First-principles data

## C8H6N2O2Te4 in P-1, (010) biaxial strain, ε = -3%
r2SCAN+D3(BJ) results
a-axis lattice constant: 4.115 Å
b-axis lattice constant: 6.950 Å
c-axis lattice parameter: 11.20 Å
theoretical density: 3.638 g/cm^3
mean nearest-neighbour (NN) spacing: 1.364 Å
distance from tellurium to the closest atom in its first coordination shell: 2.037 Å

## Rb2Co2O3F2 in Cm
PBE+U results
a-axis lattice constant: 11.89 Å
b-axis lattice constant: 8.473 Å
c-axis lattice parameter: 6.796 Å
β (conventional cell): 94.10 deg

## brownmillerite Sr2In2O5 in Ima2
HSE06 results
a-axis lattice constant: 15.85 Å
b-axis lattice constant: 6.073 Å
c-axis lattice parameter: 5.846 Å
theoretical density: 5.723 g/cm^3
mean nearest-neighbour (NN) spacing: 2.163 Å
distance from indium to the closest atom in its first coordination shell: 2.023 Å
observed: a = 15.84, b = 6.049, c = 5.81 Å (diffraction, on the paper's own axes)

## TiPdGe in Pnma, P = 10 GPa
r2SCAN results
a-axis lattice constant: 6.259 Å
b-axis lattice constant: 3.781 Å
c-axis lattice parameter: 7.447 Å
theoretical density: 8.554 g/cm^3
mean nearest-neighbour (NN) spacing: 2.480 Å
distance from germanium to the closest atom in its first coordination shell: 2.418 Å
observed: TiPdGe (Pnma): a = 6.371, b = 3.857, c = 7.537 Å (X-ray diffraction, on the paper's own axes)

## Sc3PtAu2 in P4/mmm
r2SCAN results
a-axis lattice constant: 3.356 Å
c-axis lattice parameter: 10.02 Å
theoretical density: 10.66 g/cm^3
mean nearest-neighbour (NN) spacing: 2.889 Å

## Pt5CuP in P4/mmm
r2SCAN results
a-axis lattice constant: 3.872 Å
c-axis lattice parameter: 6.939 Å
theoretical density: 17.08 g/cm^3
mean nearest-neighbour (NN) spacing: 2.515 Å

## HfZr2VN4 in Cm, uniaxially strained by -0.75% along [100]
PBEsol results
a-axis lattice constant: 5.417 Å
b-axis lattice constant: 3.160 Å
c-axis lattice parameter: 10.32 Å
theoretical density: 8.929 g/cm^3
mean nearest-neighbour (NN) spacing: 2.191 Å
distance from nitrogen to the closest atom in its first coordination shell: 2.117 Å

## Mg2Fe2Ge2N in C2/m, +0.5% biaxial strain in the (010) plane
r2SCAN results
a-axis lattice constant: 10.46 Å
b-axis lattice constant: 3.707 Å
c-axis lattice parameter: 6.511 Å
theoretical density: 5.345 g/cm^3
mean nearest-neighbour (NN) spacing: 2.077 Å
distance from nitrogen to the closest atom in its first coordination shell: 1.719 Å

## Ge6SSe2Te3 in C2/m
r2SCAN results
a-axis lattice constant: 21.14 Å
b-axis lattice constant: 4.080 Å
c-axis lattice parameter: 7.033 Å
theoretical density: 5.849 g/cm^3
mean nearest-neighbour (NN) spacing: 2.821 Å
β (conventional cell): 109.3 deg

## SeOCl2 in P2_1/m, P = 0.5 GPa
r2SCAN+D3(BJ) results
a-axis lattice constant: 4.152 Å
b-axis lattice constant: 10.42 Å
c-axis lattice parameter: 4.344 Å
theoretical density: 2.937 g/cm^3
mean nearest-neighbour (NN) spacing: 1.927 Å
distance from selenium to the closest atom in its first coordination shell: 1.610 Å

## Ti3InN in Pm-3m
r2SCAN results
a-axis lattice constant: 4.188 Å
theoretical density: 6.159 g/cm^3
mean nearest-neighbour (NN) spacing: 2.267 Å
observed: a = 4.19 Å (powder), density = 6.15 g/cm³ (cubic, X-ray density)

## MnFe3PdNi5 in Pmm2
PBEsol results
a-axis lattice constant: 2.529 Å
b-axis lattice constant: 3.492 Å
c-axis lattice parameter: 12.74 Å
theoretical density: 9.181 g/cm^3
mean nearest-neighbour (NN) spacing: 2.468 Å

## alpha-NiS in P6_3/mmc, (0001) biaxial strain, ε = -2.25%
r2SCAN results
a-axis lattice constant: 3.336 Å
c-axis lattice parameter: 5.334 Å
theoretical density: 5.862 g/cm^3
mean nearest-neighbour (NN) spacing: 2.343 Å
distance from nickel to the closest atom in its first coordination shell: 2.343 Å
longest Ni–neighbour distance in the first coordination sphere: 2.667 Å
observed: unstrained NiS (NiAs type, P63/mmc): density = 5.5 g/cm³; unstrained NiS (hexagonal, P63/mmc): a = 9.616 Å

## RbRuSe2 in C2/c, P = 1.5 GPa
r2SCAN results
a-axis lattice constant: 7.188 Å
b-axis lattice constant: 11.64 Å
c-axis lattice parameter: 5.651 Å
theoretical density: 5.279 g/cm^3
mean nearest-neighbour (NN) spacing: 2.634 Å
mean bond length between the Se site and its 2 nearest neighbours: 2.368 Å

## AgInSeTe in R3m, -1.2% biaxial strain in the (0001) plane
r2SCAN results
a-axis lattice constant: 4.429 Å
c-axis lattice parameter: 21.85 Å
theoretical density: 5.762 g/cm^3
mean nearest-neighbour (NN) spacing: 2.706 Å
distance from tellurium to the closest atom in its first coordination shell: 2.685 Å
longest Te–neighbour distance in the first coordination sphere: 2.735 Å

## FeRu3 in I4/mmm
PBEsol results
a-axis lattice constant: 3.695 Å
c-axis lattice parameter: 7.463 Å
theoretical density: 11.70 g/cm^3
mean nearest-neighbour (NN) spacing: 2.613 Å

## Ba2PtPdPb4 in Amm2
r2SCAN results
a-axis lattice constant: 8.018 Å
b-axis lattice constant: 4.642 Å
c-axis lattice parameter: 12.43 Å
theoretical density: 10.08 g/cm^3
mean nearest-neighbour (NN) spacing: 3.022 Å

## C5FeS5 in C2/c, P = 6 GPa
r2SCAN+rVV10 results
a-axis lattice constant: 11.61 Å
b-axis lattice constant: 6.833 Å
c-axis lattice parameter: 10.33 Å
theoretical density: 2.475 g/cm^3
mean nearest-neighbour (NN) spacing: 1.556 Å
distance from iron to the closest atom in its first coordination shell: 1.746 Å

## CoNi5 in P-62m, (0001) biaxial strain, ε = -1%
PBEsol results
a-axis lattice constant: 4.201 Å
c-axis lattice parameter: 4.026 Å
theoretical density: 9.508 g/cm^3
mean nearest-neighbour (NN) spacing: 2.423 Å
distance from nickel to the closest atom in its first coordination shell: 2.420 Å
longest Ni–neighbour distance in the first coordination sphere: 2.453 Å

## Pt3SeS3Te2 in P3m1, ordered P3m1 structure with 33% unlike-atom pairs
r2SCAN+D3(BJ) results
a-axis lattice constant: 3.759 Å
c-axis lattice parameter: 15.04 Å
theoretical density: 9.166 g/cm^3
mean nearest-neighbour (NN) spacing: 2.511 Å

## RbICl6 in R-3m
r2SCAN results
remark: doubtful: two programs disagree under PBEsol
a-axis lattice constant: 9.967 Å

## ThSi2-type YSi2
r2SCAN results
a-axis lattice constant: 3.977 Å
c-axis lattice parameter: 14.55 Å
theoretical density: 4.186 g/cm^3
mean nearest-neighbour (NN) spacing: 2.582 Å
observed: a = 4.04, c = 13.42 Å (alpha-ThSi2 type), density = 4.39 g/cm³ (tetragonal, theoretical density)

## AsSe2 in C2/m
HSE06+D3 results
a-axis lattice constant: 14.99 Å
b-axis lattice constant: 3.830 Å
c-axis lattice parameter: 5.716 Å
theoretical density: 4.990 g/cm^3
mean nearest-neighbour (NN) spacing: 2.363 Å
β (conventional cell): 109.1 deg

## Ti3AlC2 in P63/mmc
r2SCAN results
a-axis lattice constant: 3.069 Å
c-axis lattice parameter: 18.63 Å
theoretical density: 4.252 g/cm^3
mean nearest-neighbour (NN) spacing: 2.230 Å
distance from carbon to the closest atom in its first coordination shell: 2.072 Å
longest C–neighbour distance in the first coordination sphere: 2.194 Å
observed: a = 3.075, c = 18.578 Å (312 MAX phase), density = 4.21 g/cm³